{"compound": "MgHgSi2As4", "space_group": "Ama2", "method": "SevenNet-0 (machine-learned potential)", "cell volume per atom [Å3/atom]": 25.2}
{"compound": "WP2", "space_group": "C2/m", "system": "Cd-for-W substitution, 1 out of 12", "method": "HSE", "remark": "doubtful: it includes the strain energy of another functional's geometry", "substitution energy [eV]": 3.81}
{"compound": "Ti2Ir2CoCuAl2", "space_group": "P-4m2", "system": "neutral Co antisite on the Ir site (site 1 of 2), 32-atom cell, μi = μi(pure element)", "method": "GGA-PBEsol", "energy of formation [eV]": 0.81}
{"compound": "InAlP2", "space_group": "Aem2", "system": "Pb-for-In substitution (site 1 of 2), 1 out of 8", "method": "HSE", "computed width of the largest electronic gap close to EF [eV]": 0.859, "computed energy gap between occupied and unoccupied states [eV]": 0.000, "expt.": "Al0.5In0.5P (alloy, F-43m): smallest direct gap 2.61 eV (film, 6e+17 carriers per cm³, p-type cladding layer in laser structure, photoreflectance)"}
{"compound": "SnTe3", "space_group": "P4/mmm", "system": "In-for-Sn substitution, 1 out of 8", "method": "SOGGA11", "mean density of states in a window of roughly ±0.4 eV centred on EF [states/eV per atom]": 0.518}
{"compound": "YGe", "space_group": "Pnma", "system": "(100) surface, 11.8 Å film", "method": "HSEsol", "mean density of states in a window of roughly ±0.2 eV centred on EF [states/eV per atom]": 0.529}
{"compound": "IrSnTe4", "space_group": "C2/m", "system": "(010) surface, film thickness 4.1 Å", "method": "r²SCAN", "vacuum work function [eV]": 4.48}
{"compound": "CdZnSSe", "space_group": "P3m1", "method": "HSE", "computed width of the largest electronic gap close to EF [eV]": 1.718, "computed energy gap between occupied and unoccupied states [eV]": 1.718, "expt.": "Cd0.5Zn0.5S0.5Se0.5 (wurtzite, P63mc): band gap 2.45 eV (film, 300 K, optical transmission)"}